When the tetragonal BaCuAs (110) surface (I4₁md, no. 109) (film 6.2 angstroms in thickness) is calculated with DFT-r2SCAN, the ionization potential (IP) is 3.1 eV.

We ran DFT-HSE06 on the tetragonal BaAu₂GaGe (100) surface (P4/nmm, no. 129) (film 9.2 angstroms in thickness) (remark: doubtful: it includes the strain energy of another functional's geometry) and found that its surface energy is 0.7 J m-2.

When the tetragonal BaAg₃In (100) surface (I4mm, no. 107) (film 5.0 angstroms in thickness) is calculated with DFT-PBEsol, the computed energy gap is 0.0 eV.

We ran DFT-r2SCAN on sodium incorporated on the aluminum sublattice (NaAl) in cubic WAl₁₂ (Im3̄, no. 204) (1-in-24 replacement) and found that its cell length a is 7.598 Å, its doped-site bond distance d_avg, averaged over the 11 nearest neighbours is 2.928 Å and its change in average atomic volume is 2.380 %.

We ran r2SCAN+D3(BJ) on orthorhombic HHgOF (P2₁2₁2₁, no. 19) and found that its cell length a is 4.927 Å, its b-axis length is 5.904 Å and its c-axis lattice parameter is 6.904 Å. Experiment gives it a = 4.963, b = 5.92, c = 6.857 Å (diffraction, on the paper's own axes).

We ran DFT-r2SCAN on the (110) surface of SrCa2Ga (P4/mmm) (7.9 Å film) and found that its electronic DOS in a window of about ±0.2 eV centered on the Fermi energy is 0.889 states/eV per atom.

When the tetragonal CrRh₈ (100) surface (I4/mmm, no. 139) (film 8.0 angstroms in thickness) is calculated with HISS, the work function φ is 4.0 eV.

We ran vdW-DF3-opt2 on Au substituting for Co in HfCo2Ga (P4/mmm) (1 in 16) (remark: doubtful: the average over energy may be far from the value at the Fermi level itself, and can even change the other way) and found that its electronic DOS in a window of about ±0.4 eV centered on the Fermi energy is 0.771 states/eV per atom.

We ran PBEsol+DMFT on chromium incorporated on the molybdenum sublattice (CrMo) (site 2 of 2) in triclinic Cu₃Mo₂O₉ (P1̄, no. 2) (1-in-4 replacement) and found that its maximum dynamically screened moment of a d shell in the paramagnetic state is 0.859 μ_B and its largest unscreened (instantaneous) d-shell local moment is 1.658 μ_B.

When rhombohedral VSe₂H (R3m, no. 160) is calculated with rev-vdW-DF2, the volume per atom is 15 Å3/atom.

We ran SCAN+rVV10 on silicon incorporated on the tin sublattice (SiSn) (site 2 of 4) in trigonal ordered Sn₀.₈Ge₀.₂S₀.₈Se₁.₂ (P3m1, no. 156) (1-in-12 replacement) (remark: doubtful: it includes the strain energy of another functional's geometry) and found that its substitution energy E_sub is 0.0 eV.

We ran SevenNet-l3i5 (machine-learned potential) on tetragonal FeAuZn (P4/nmm, no. 129) (remark: doubtful: it relaxed to a cell whose proportions differ from the given one's by over 8%) and found that its elastic stiffness constant C44 is 18.06 GPa, its isotropic Poisson ratio (VRH) is 0.425, its longitudinal acoustic velocity (polycrystalline average) is 3.490 km s⁻¹, its polycrystalline transverse sound velocity is 1.262 km s⁻¹ and its θD from the mean sound velocity is 175.5 K.

When hexagonal Mn (P6/mmm, no. 191) is calculated with DFT-HSE06, the electronic DOS in a window of about ±0.4 eV centered on the Fermi energy is 0.867 states/eV per atom.

We ran DFT-r2SCAN on the (100) surface of Ag3AsS4 (Pmn21) (15.5 Å film) and found that its CBM depth below vacuum is 4.6 eV.

When a neutral rhodium antisite on the bismuth site (RhBi) (5-fold site) in monoclinic RhPt₂Bi₄ (C2/m, no. 12) (28-atom supercell, referenced to the pure elements) is calculated with r2SCAN+SOC (remark: doubtful: it includes the strain energy of another functional's geometry), the defect formation enthalpy ΔHf is 2.0 eV.

We ran DFT-r2SCAN on a neutral vacant tin site (VSn) (site 1 of 3) in tetragonal Ba₂Au₃Sn₄Ge (P4̄m2, no. 115) (30-atom supercell, referenced to the pure elements) and found that its defect formation enthalpy ΔHf is 0.9 eV.

We ran WC on the rhombohedral Nb₄W₃ (0001) surface (R3̄m, no. 166) (film 19.4 angstroms in thickness) and found that its computed energy gap is 0.0 eV.

When the (010) surface of CsC (Pnma) (9.8 Å film) is calculated with DFT-r2SCAN (remark: doubtful: the cells may differ in a second way, such as a distortion that only some of them made, so their differences needn't come from the stated change), the ionization potential (IP) is 2.9 eV.

When a neutral H vacancy in LiPdH (P4/mmm) (48-atom cell) is calculated with DFT-HSE06, the electronic DOS in a window of about ±0.4 eV centered on the Fermi energy is 0.109 states/eV per atom.

When cadmium incorporated on the thallium sublattice (CdTl) in rhombohedral KTlO₂ (R3̄m, no. 166) (1-in-13 replacement) is calculated with DFT-HSE06 (remark: doubtful: it includes the strain energy of another functional's geometry), the substitution energy E_sub is 1.1 eV.

When Re substituting for Nb (site 1 of 2) in NbSe2 (P63/mmc) (1 in 12) is calculated with HISS (remark: doubtful: a reported test of magnetic order or of stability may not show what is said of it), the electronic DOS in a window of about ±0.4 eV centered on the Fermi energy is 0.447 states/eV per atom.

When a neutral cadmium antisite on the phosphorus site (CdP) in tetragonal Pt₅CdP (P4/mmm, no. 123) (supercell size: 28 atoms) is calculated with DFT-r2SCAN, the mean outward displacement of first-shell atoms from the defect site is 0.154 Å and the maximum host-atom displacement Δr_max is 0.156 Å.

We ran M08-HX on a neutral S-on-Ag antisite in KMgAgS2 (P2/c) (40-atom cell) and found that its computed gap between the highest occupied and lowest unoccupied levels is 3.326 eV, its M_tot per cell is 1 μ_B and its maximum spin magnetic moment on a single atom is 0.324 μ_B.

When triclinic HfNbTa₂C₄ (P1̄, no. 2) is calculated with HSE12+SOC, the computed energy gap is 0.0 eV.

When HfTi2Zn3 (P4/mmm) is calculated with PET-OMat-S (machine-learned potential), the wavenumber of the lowest-lying optical phonon at the Brillouin zone centre (negative if imaginary) is 96.66 cm-1.

We ran PBEsol+DMFT on a neutral vacant platinum site (Va_Pt) (site 1 of 5) in tetragonal VMoPt₁₄ (P4/mmm, no. 123) (supercell size: 32 atoms) and found that its maximum dynamically screened moment of a d shell in the paramagnetic state is 0.595 μ_B and its largest unscreened (instantaneous) d-shell local moment is 1.960 μ_B.

We ran DFT-r2SCAN on orthorhombic Sr₃PbCu₂O₄F₄ (Amm2, no. 38) and found that its volume per atom is 15 Å3/atom.

We ran DFT-PBEsol on gadolinium incorporated on the indium sublattice (GdIn) in hexagonal Ti₂InN (P6₃/mmc, no. 194) (1-in-8 replacement) and found that its substitution energy E_sub is 1.1 eV.

We ran r2SCAN+D3(BJ) on a neutral Mg-on-Sc antisite in MgSc2InN (P4/mmm) (30-atom cell, from the pure elements) and found that its defect formation enthalpy ΔHf is 1.6 eV.

We ran DFT-PBEsol on a neutral vacant titanium site (VTi) in hexagonal TiSiO₄ (P6₃mc, no. 186) (36-atom supercell, referenced to the pure elements) and found that its defect formation enthalpy ΔHf is 17.5 eV.

We ran PET-OMat-S (machine-learned potential) on the rhombohedral V₂Mn₃CoSi₂ (112̄0) surface (R3m, no. 160) (film 9.9 angstroms in thickness) and found that its surface energy is 2.5 J m-2.

We ran rVV10 on iodine incorporated on the tellurium sublattice (ITe) (6-fold site) in hexagonal Sb₂Te (1-in-12 replacement) (remark: doubtful) and found that its substitution energy E_sub is -0.2 eV.